Computed values

At the GFN1-xTB (tight binding) level, Ir₈Ge (I4/mmm) (under biaxial strain of +1% in the (110) plane) shows a strain energy per atom of 1.667 meV/atom and an average in-plane stress (σ_xx + σ_yy)/2 (tensile > 0) of 1.795 GPa. According to EAM (force field), CoCu₆ (C2/m) has a cell volume per atom of 12 Å³ per atom. At the DFT (PBEsol) level, body-centered tetragonal indium metal shows a cell volume per atom of 26 Å³ per atom. Experimentally, it has a volume of 25.49 Å³/atom (diffraction). According to MACE-MPA-0 (machine-learned potential), Sc₃Fe₂Cu (P4/mmm) (remark: without LO-TO splitting) has a top zone-centre optical mode of 202 cm^-1. According to DFT (PBEsol), Ru₂BC (P6̄m2) has a formation energy per atom of 0.1 eV atom⁻¹. According to DFT-LDA, Hf₄AuZnC₂ (P6̄m2) has a DOS near E_F (about ±0.2 eV) of 0.587 states/eV per atom. At the rVV10 level, C6H6S6 (P21/c) shows a formation energy per atom of 0.0 eV atom⁻¹. At the HSE06+D3(BJ) level, C₉H₉ClN₂O₂ (P1̄) (under biaxial strain of +1.6% in the (001) plane) shows a m_e* of 2.77 m₀. According to SCAN+rVV10, HoAl2 (Fd-3m) (+3.6% uniaxial strain along [001]) (remark: not the ground state) has a DOS near E_F (about ±0.2 eV) of 1.625 states/eV per atom, a DOS spin polarization near E_F of -70.59 % and a maximum atom-resolved spin moment of 3.829 μ_B. In the lab, unstrained HoAl2 (Fd-3m) shows an ordered moment of 8.6 μB (for Ho, polarized neutron diffraction). According to DFT-LDA, C₅H₁₃Cl₃N₂Mg (P2₁) (remark: doubtful: it includes the strain energy of another functional's geometry) has a formation energy per atom of -0.6 eV atom⁻¹. At the r2SCAN meta-GGA level, Na₂AgAsSeS₃ (Cm) shows a m_e* of 0.56 m₀. At the WC level, L21 MnCo₂Sn shows a net magnetic moment μ of 1.3 μB per atom. As measured, it has a saturation moment per atom of 1.24 μB (low temperature compared to Tc, SQUID magnetometry). At the HSE06 hybrid DFT level, SrInGaO₄ (Imma) shows a formation energy per atom of -2.1 eV atom⁻¹. At the DFT-LDA level, CdO (Fm-3m) (+1.6% biaxial strain in the (001) plane) shows a DOS near E_F (about ±0.2 eV) of 0.204 states/eV per atom, an avg. Fermi velocity v_F of 2.288 10⁵ m/s, a strain energy per atom of 4.968 meV/atom and an average in-plane stress (σ_xx + σ_yy)/2 (tensile > 0) of 3.780 GPa. At the N12 level, carborundum (SiC) (P4̄m2) (under biaxial strain of -0.5% in the (001) plane) shows a cell volume per atom of 10 Å³ per atom. Measurements on unstrained SiC (R3m) find a volume of 10.36 Å³/atom (diffraction). At the HSE06 hybrid DFT level, manganese(II) hexafluorotitanate (MnTiF₆) (R3̄) shows a net magnetic moment μ of 0.6 μB per atom.